Simulation summary

GaAlNP (space group Pmm2) (uniaxial strain ∥ [100]: -0.75%) was studied in PET-OMAD-S (machine-learned potential), where its average volume per atom equals 15 Å3/atom.

Within LDA, a 2D sheet of GeO is found to have an ionization energy of 5.9 eV.

Hf6CN5 (space group P-3m1) (uniaxial strain ∥ [1-100]: -1%) was studied in r2SCAN, where its average volume per atom equals 12 Å3/atom.

When unstrained ScCuO2 (R-3m) is measured, the volume is 12.75 Å³/atom (diffraction). Within rigid-ion Morse (force field), delafossite ScCuO2 (space group R-3m) (uniaxial strain ∥ [0001]: -1.2%) is found to have an average volume per atom of 13 Å3/atom.

Within PBEsol, YGaO3 (yttrium gallium oxide) (space group R32) is found to have a conduction-band effective mass of 0.36 m_e.

Within PET-OMat-S (machine-learned potential), PtNi2CuAl2 intermetallic (space group P4mm) is found to have a lowest zone-center optical phonon frequency (negative if imaginary) of 105.0 cm^-1.

Within LDA, Nb2CrB2 (niobium chromium boride) (space group P4/mbm) (remark: doubtful: it includes the strain energy of another functional's geometry) is found to have a formation enthalpy of -0.7 eV atom⁻¹.

Within Stillinger-Weber (force field), a 2D sheet of MoSSe (both in-plane lattice constants changed by -1%) is found to have a lowest zone-center optical phonon frequency (negative if imaginary) of 134.5 cm^-1.

Within r2SCAN+rVV10, CrTiCN (space group Cm) (remark: doubtful: it includes the strain energy of another functional's geometry) is found to have a formation enthalpy of -1.0 eV atom⁻¹.

SnSiO4 (space group Cmmm) (biaxially strained by -1.5% in the (001) plane) was studied in revTPSS (remark: without LO-TO splitting), where its highest-frequency Γ mode without LO–TO splitting equals 867 cm^-1.

Experimentally, unstrained Te (hexagonal (trigonal symmetry), P3121) has a density of 6.24 g/cm³ (298 K). Experimentally, unstrained Te (trigonal, P3121) has a = 4.46 Å. Within PBE+D3(BJ), trigonal Te (biaxially strained by -0.8% in the (0001) plane) is found to have a lattice parameter a of 4.263 Å, a unit cell dimension c of 5.992 Å, a crystallographic density D_x of 6.740 g/cm3, an avg. NN distance r_NN of 2.911 Å, a distance from tellurium to the closest atom in its first coordination shell of 2.911 Å and a distance from Te to its farthest first-shell neighbor of 2.911 Å.

Experiment gives unstrained Cu3Se2 (umangite, P-421m) a density of 6.59 g/cm³ (X-ray density). Cu3Se2 (copper selenide) (space group Cmm2) (biaxially strained by -1.2% in the (001) plane) was studied in r2SCAN, where its lattice parameter a equals 8.851 Å, its cell length b equals 8.852 Å, its unit cell dimension c equals 4.390 Å, its crystallographic density D_x equals 6.731 g/cm3, its avg. NN distance r_NN equals 2.437 Å and its distance from copper to the closest atom in its first coordination shell equals 2.419 Å.

As measured, SnTe (Fm-3m) has a band gap of 0.18 eV. Within r2SCAN, rhombohedral SnTe is found to have a calculated E_gap of 0.4 eV.

AgFe2Co3O8 (silver iron cobalt oxide) (space group R3m) was studied in PBE+U, where its maximum site-projected spin moment equals 4.240 Bohr magnetons.

Al (space group Fm-3m) (-2.4% biaxial strain in the (110) plane) was studied in LDA (remark: doubtful: it includes the strain energy of another functional's geometry), where its total energy per atom referenced to zero strain equals -0.987 meV per atom.

TiTaAl2 intermetallic (space group P2/m) was studied in EAM (force field), where its average volume per atom equals 18 Å3/atom.

InAl3O6 (indium aluminum oxide) (space group R3) was studied in PBEsol, where its C33 equals 354.7 GPa, its C44 equals 105.1 GPa, its ν (Hill average) equals 0.269, its isotropic aggregate V_P equals 8.501 km/s, its aggregate shear-wave velocity V_S equals 4.776 km/s and its θ_D from the mean sound velocity equals 747.6 K.

Ti2N2O (space group I4/mmm) was studied in r2SCAN (remark: doubtful), where its directionally averaged hole effective mass (harmonic mean) equals 0.531 m_e.

Within PBE, NbZr4N5 (niobium zirconium nitride) (space group Immm) (remark: doubtful: it includes the strain energy of another functional's geometry) is found to have a formation enthalpy of -1.6 eV atom⁻¹.

Within PET-OMAD-S (machine-learned potential), TaMoGe2Si2 (space group Cm) is found to have an incompressibility of 172 GPa.

Hf2TiVN4 (hafnium titanium vanadium nitride) (space group P4mm) (at a pressure of 8 GPa) was studied in AM05, where its density of states within about 0.2 eV of the Fermi energy equals 0.482 states/eV per atom.

Within PET-OMat-S (machine-learned potential), HgCdSTe (space group R3m) is found to have an incompressibility of 40 GPa.

Within GLLB-SC, HfSiO4 (space group Cmmm) (at a pressure of 6 GPa) is found to have a directionally averaged hole effective mass (harmonic mean) of 2.006 m_e.

ZnSnPSb (space group I212121) was studied in SevenNet-l3i5 (machine-learned potential), where its average volume per atom equals 28 Å3/atom.

Within PET-OMAD-S (machine-learned potential), Pb3C2Ge (space group P3m1) is found to have a formation enthalpy of 1.2 eV atom⁻¹.

SrCa intermetallic (space group P4/mmm) was studied in r2SCAN (remark: without LO-TO splitting), where its highest-frequency Γ mode without LO–TO splitting equals 137 cm^-1.

Within r2SCAN, Zr4Al3C6 (space group P63/mmc) is found to have an average volume per atom of 12 Å3/atom.

Within PBE+U, Co2MnNi3O8 (cobalt manganese nickel oxide) (space group R-3m) is found to have a lattice parameter a of 5.855 Å and a unit cell dimension c of 14.54 Å.

Within PBEsol, HfVN2 (hafnium vanadium nitride) (space group P4/mmm) (non-spin-polarized) is found to have a lattice parameter a of 3.059 Å, a unit cell dimension c of 4.317 Å, a crystallographic density D_x of 10.58 g/cm3 and an avg. NN distance r_NN of 2.158 Å.

Within r2SCAN, RbFePBr (space group Cc) (uniaxial strain ∥ [001]: +3%) (remark: doubtful) is found to have a calculated E_gap of 0.0 eV.

Within PET-OMat-S (machine-learned potential), NdAlSi (neodymium aluminum silicide) (space group I4_1md) (biaxially strained by -1.5% in the (001) plane) is found to have an average volume per atom of 21 Å3/atom.

PtCoOSe (space group R3m) (+0.75% uniaxial strain along [1-100]) was studied in r2SCAN (remark: doubtful), where its density of states within about 0.2 eV of the Fermi energy equals 0.292 states/eV per atom.